Computed values

| crystal | symmetry | theory | calculated band gap [eV] | lab value |
|---|---|---|---|---|
| Ba4PdO | C2/c | DFT-HSE06 | 0.00 | - |
| La3O4At | P4/mmm | DFT-HSE06 | 3.84 | - |
| Cs3NaU3Se8 | R-3m | DFT-HSE06 | 2.25 | - |
| CrUSe4 | P2/m | DFT-HSE06 | 1.29 | - |
| CePO4 | P6222 | DFT-HSE06 | 4.71 | - |
| Ga2AlCrS6 | C2/c | DFT-r2SCAN | 1.56 | - |
| C4H9Cl3Sn | P21/m | DFT-HSE06 | 4.50 | - |
| SrAg(CO3)2 | C2/c | DFT-r2SCAN | 0.36 | - |
| C7H12O6 | P21 | DFT-HSE06 | 6.03 | - |
| TiVC | Pnma | DFT-r2SCAN | 0.00 | - |
| LaUCl6 | P-6 | DFT-HSE06 | 3.06 | - |
| C10H14Br2ClN | P-1 | r²SCAN+rVV10 | 3.91 | - |
| Rb2GeAs2Se6 | P-3 | DFT-HSE06 | 0.91 | - |
| YbIr2 | Fd-3m | DFT-HSE06 | 0.00 | - |
| Pd2ZnAl6 | C2/m | DFT-r2SCAN | 0.00 | - |
| Na3Ir(NO2)6 | R-3m | DFT-HSE06 | 4.42 | - |
| YAl3Cl12 | P3112 | DFT-HSE06 | 5.56 | - |
| Sr2Ir4ZnGe3 | P-4m2 | DFT-r2SCAN | 0.00 | - |
| Rb3K3MgCl8 | R-3m | DFT-HSE06 | 6.09 | - |
| Al(NH3)2I3 | C2/m | r²SCAN+rVV10 | 2.75 | - |
| C32H30Ag2N4O8 | P-1 | DFT-HSE06 | 2.75 | - |
| spinel ZnCo2O4 | - | r²SCAN+U | 2.62 | ZnCo2O4 (Fd-3m): band gap = 1.3 eV (film, x-ray photoemission and absorption with optical spectroscopy) |
| AcPtGeO6 | P312 | DFT-HSE06 | 0.90 | - |
| Li5GaO4 | Pmmn | DFT-r2SCAN | 4.70 | - |